DFT results

Experiment gives LiRhSn4 (I4/mcm) a volume of 20.55 Å³/atom (diffraction). According to r2SCAN, LiRhSn4 in I4/mcm, tetragonal has a volume of 20.9 Å^3/atom.

At the r2SCAN level, Sn5F12 in P21/c, monoclinic shows a volume of 16.7 Å^3/atom.

According to r2SCAN, Mg2FeB6 in Pbam, orthorhombic has a volume of 8.8 Å^3/atom.

At the r2SCAN level, Ti2Zn5Si in Pbam, orthorhombic shows a volume of 14.3 Å^3/atom.

According to r2SCAN, Sc2Mn5AlB2 in P4/mbm, tetragonal has a volume of 13.0 Å^3/atom.

According to r2SCAN+rVV10, CsCdAsBr6 in P312, trigonal has a volume of 37.8 Å^3/atom.

According to r2SCAN, BaSr2Au9 in R-3m, rhombohedral has a volume of 22.5 Å^3/atom.

According to r2SCAN, Na3CeCr2Se6 in C2/m, monoclinic has a volume of 23.1 Å^3/atom.

At the r2SCAN level, ScRuPtGa in F-43m, cubic shows a volume of 15.2 Å^3/atom.

According to r2SCAN, Ta4Fe3Ru in P4/mmm, tetragonal has a volume of 14.8 Å^3/atom.

At the r2SCAN level, Mg5WRh6 in Immm, orthorhombic shows a volume of 14.8 Å^3/atom.

At the r2SCAN level, PtCuAu in Cmcm, orthorhombic shows a volume of 14.9 Å^3/atom.

According to r2SCAN, La2NiCuSi4 in Amm2, orthorhombic has a volume of 18.3 Å^3/atom.

At the r2SCAN level, W2RuIr5 in Amm2 shows a volume of 14.3 Å^3/atom.

At the r2SCAN+rVV10 level, BaSr2I6 in C2/m shows a volume of 47.3 Å^3/atom.

At the r2SCAN level, KAg3F6 in Cmmm, orthorhombic shows a volume of 16.6 Å^3/atom.

According to r2SCAN, Y3Mg3PdCuZn in P-6, hexagonal has a volume of 21.9 Å^3/atom.

At the r2SCAN level, BaBi2B4O10 in P21/c, monoclinic shows a volume of 11.6 Å^3/atom.

When Tm2MoO6 (C2/c) is measured, the volume is 12.45 Å³/atom (diffraction). At the r2SCAN level, Tm2MoO6 in C2/c shows a volume of 12.2 Å^3/atom.

According to r2SCAN+rVV10, CsSrHgI5 in C2/c, monoclinic has a volume of 47.9 Å^3/atom.

At the r2SCAN level, Zr3CoNiPtAl3 in P-6, hexagonal shows a volume of 16.4 Å^3/atom.

According to r2SCAN, K6BrF5 in C2/m, monoclinic has a volume of 21.6 Å^3/atom.

According to r2SCAN, ZrBe2 in P6/mmm, hexagonal has a volume of 13.7 Å^3/atom.

According to r2SCAN, Sc2ZrCu4Si4 in Immm, orthorhombic has a volume of 14.8 Å^3/atom.